Calculated properties

We ran PBE on Mg2ZrTiO6 (P4/mmm) (at 5 GPa, started as Cmmm) and found that its volume per atom is 12.2 Å³/atom. When monoclinic As2 Cd3 Pd3 (Pm) is calculated with PBEsol, the volumetric mass density is 9.175 g cm⁻³, the mean nearest-neighbor separation is 2.593 Å, the a is 5.734 Å, the cell length b is 3.804 Å, the c is 7.111 Å and the β angle of the conventional unit cell is 109.8 deg. When trigonal lithium aluminum disulfide (P3m1) is calculated with PET-OMat-S (machine-learned potential), the volume per atom is 20.1 Å³/atom. We ran Stillinger-Weber (force field) on a freestanding sheet of S3 Se1 W2 (uniaxial ε = +2% along the shortest lattice translation) and found that its total energy per atom referenced to zero strain is 4.313 meV atom⁻¹ and its 2D uniaxial stress σ (positive in tension) is 2.345 N/m. When wurtzite carborundum (-1% axial strain in the [1-100] direction) is calculated with PBE, the calculated Eg^dir is 3.939 eV. Experiment gives unstrained SiC (cubic, F-43m) a smallest direct gap of 6.0 eV (300 K). We ran MACE-MPA-0 (machine-learned potential) on cubic Cr4 Cu1 Fe1 S8 (F-43m) (remark: not the ground state) and found that its formation enthalpy is -0.59 eV atom⁻¹. When monoclinic Ga1 In1 Mg1 N4 Sn1 (Pm) is calculated with PET-OMat-S (machine-learned potential), the Hill-averaged shear modulus GH is 68.84 GPa and the aggregate Young's modulus Y (VRH) is 174.8 GPa. We ran GFN1-xTB (tight binding) on tetragonal As1 In2 P1 (P-4m2) (+2.25% biaxial (001) strain at constant perpendicular cell length) and found that its lowest optical-branch frequency at the BZ center (negative for an imaginary mode) is 46.89 1/cm. When SiPbN2F2 (Cmmm) (at 7.5 GPa) is calculated with PBEsol, the a is 6.177 Å, the cell length b is 7.357 Å, the c is 2.951 Å, the volumetric mass density is 7.462 g cm⁻³, the mean nearest-neighbor separation is 1.873 Å and the volume change is -4.390 %. We ran RPBE on hexagonal zirconium mononitride (P63/mmc) (-3% axial strain in the [1-100] direction) and found that its electronic DOS in a window of about ±0.2 eV centered on the Fermi energy is 0.288 states/eV per atom, its total energy per atom referenced to zero strain is 14.88 meV atom⁻¹ and its uniaxial tensile stress (negative in compression) is -12.77 GPa. When orthorhombic Au3 Cu1 Ni2 Sn2 (Amm2) is calculated with r2SCAN, the formation enthalpy is 0.04 eV atom⁻¹. When hexagonal hafnium mononitride (P63/mmc) is calculated with revPBE, the electronic DOS in a window of about ±0.2 eV centered on the Fermi energy is 0.268 states/eV per atom. When tetragonal Ir1 Si2 V1 Zr1 (I-4m2) is calculated with PBEsol, the volume per atom is 15.5 Å³/atom. When zinc-blende GaN (F-43m) is calculated with PBE (remark: without LO-TO splitting), the ω_max(Γ) is 517 1/cm. Experimentally, GaN (F-43m) has a highest zone-centre phonon of 552 cm⁻¹. We ran PBEsol on trigonal S2 Se1 Zn3 (P3m1) ((0001) in-plane biaxial strain of +3.6%) and found that its a is 3.994 Å, its c is 18.48 Å, its volumetric mass density is 4.413 g cm⁻³, its mean nearest-neighbor separation is 2.361 Å, its shortest Zn–X distance (X in the first shell) is 2.323 Å and its maximum first-shell Zn–neighbour separation r_max is 2.447 Å. When rutile SnO2 (P42/mnm) (+3% biaxial strain in the (001) plane, other dimensions held) is calculated with MACE-MPA-0 (machine-learned potential), the lowest optical-branch frequency at the BZ center (negative for an imaginary mode) is 133.7 1/cm. When L10 NiFe (P4/mmm) (pressure: 9 GPa) is calculated with PBEsol, the volume change is -3.866 %. We ran r2SCAN on monoclinic Ge2 Sb2 Se5 (Cm) ((010) in-plane biaxial strain of +0.8%) and found that its calculated Eg is 0.16 eV. When Ge3Si (P3m1) (+3.6% uniaxial strain along [11-20]) is calculated with Tersoff (force field), the total energy per atom referenced to zero strain is 12.51 meV atom⁻¹ and the uniaxial tensile stress (negative in compression) is 5.051 GPa. We ran GW (G0W0@PBE) on cubic dicopper oxide (Pn-3m) and found that its calculated Eg is 1.24 eV. In experiments on it, the band gap is 2.17 eV (0 K). When rhombohedral C4 Ge1 Pb5 (R3m) is calculated with MS2, the electronic DOS in a window of about ±0.2 eV centered on the Fermi energy is 0.192 states/eV per atom. We ran MACE-MPA-0 (machine-learned potential) on rhombohedral Ga1 Sc1 Se2 Te1 (R3m) (remark: doubtful: it includes the strain energy of another functional's geometry) and found that its formation enthalpy is -0.88 eV atom⁻¹. We ran LDA (VWN) on orthorhombic Hf1 Si2 Ti1 (Pmc21) and found that its calculated Eg is 0.00 eV. We ran PBEsol on hexagonal tungsten trisulphide (P6/mmm) (pressure: 4 GPa) and found that its a is 8.872 Å, its c is 4.574 Å, its volumetric mass density is 4.474 g cm⁻³, its mean nearest-neighbor separation is 2.294 Å, its shortest S–X distance (X in the first shell) is 2.287 Å and its maximum first-shell S–neighbour separation r_max is 2.301 Å. When rhombohedral indium sesquioxide is calculated with LDA (remark: doubtful), the harmonic mean of the directional hole effective masses is 1.618 m_e. We ran PET-OMat-S+D3(BJ) (machine-learned potential) on MgLa2O4 (I4/mmm) (+0.8% biaxial strain in the (001) plane) and found that its total energy per atom referenced to zero strain is 1.243 meV atom⁻¹ and its mean in-plane stress (negative in compression) is 1.811 GPa. When PdAu (R-3m) (+2.25% biaxial strain in the (0001) plane) is calculated with r2SCAN, the electronic DOS in a window of about ±0.2 eV centered on the Fermi energy is 0.585 states/eV per atom and the average vF is 5.215 10⁵ m/s. We ran PBEsol on TiSiO4 (P21) (remark: doubtful: it relaxed to a cell whose proportions differ from the given one's by over 8%) and found that its volume per atom is 20.8 Å³/atom. We ran PBE+D3(BJ) on monoclinic Mo2 S1 Se7 W2 (Pm) and found that its calculated Eg is 0.77 eV. When trigonal Mg5 O6 Zn1 (P31m) (pressure: 20 GPa) is calculated with PBEsol, the a is 5.808 Å, the c is 4.065 Å, the volumetric mass density is 3.956 g cm⁻³, the mean nearest-neighbor separation is 1.932 Å, the shortest Zn–X distance (X in the first shell) is 1.958 Å and the maximum first-shell Zn–neighbour separation r_max is 2.032 Å. We ran GFN1-xTB (tight binding) on orthorhombic B3 N2 P1 (Imm2) and found that its volume per atom is 7.8 Å³/atom. We ran r2SCAN on monoclinic Al3 N4 Sc1 (Cm) (+2% biaxial (100) strain at constant perpendicular cell length) and found that its effective mass of electrons is 0.32 m_e.